Calculated properties

compound & space group & case & method & result & experiment \\
\hline
TiPtNi2Si4 & Pm & - & r2SCAN & density of states within about 0.2 eV of the Fermi energy 0.505 states/eV per atom & - \\
Ca2GeO4 & P21/c & - & SevenNet-0 (machine-learned potential) & incompressibility 84 GPa & - \\
Fe3AlInSi3 & P-1 & - & GW (G0W0 from HSE06) & calculated lowest direct band-gap energy E_dir 1.179 eV & - \\
Ca2NbBiO6 & R3 & - & PBEsol & hole eff. mass (directional harmonic avg.) 1.257 m0; median optical excitation energy 6.018 eV & - \\
Sr3SnTe4 & Pmm2 & -1% uniaxial deformation along [001] & r2SCAN & strain energy 0.496 meV atom⁻¹; uniaxial stress (+ tensile, − compressive) -0.415 GPa & - \\
SrCdCu2As2 & P-3m1 & - & PET-MAD-S 1.6 (machine-learned potential) & cell volume per atom 19.7 Å^3/atom & - \\
ZrMnPd6 & P4/mmm & - & PBEsol & cell volume per atom 15.0 Å^3/atom & - \\
Cr3Zn & Cmmm & - & HSE06 & calculated electronic band gap 0.00 eV & - \\
Li7SbO6 & R3 & - & r2SCAN & volumetric mass density 3.460 g cm⁻³; ⟨d_NN⟩ 1.911 Å; a-axis length 5.528 Å; unit-cell edge length c 14.49 Å; average distance from the Sb site to its 6 nearest neighbors 2.007 Å & a = 5.393, c = 15.084 Å (diffraction) \\
2H-WSSe & P63mc & - & r2SCAN+rVV10 & formation energy -0.50 eV per atom & - \\
Cs3SO4F & P-43m & - & HSE06+BSE & ground-state direct-exciton binding energy 1.216 eV; refractive index at 589 nm including excitonic effects 1.629 & - \\
Cs2ScI5 & P4/mmm & -1.5% uniaxial deformation along [001] & r2SCAN & calculated electronic band gap 2.22 eV & - \\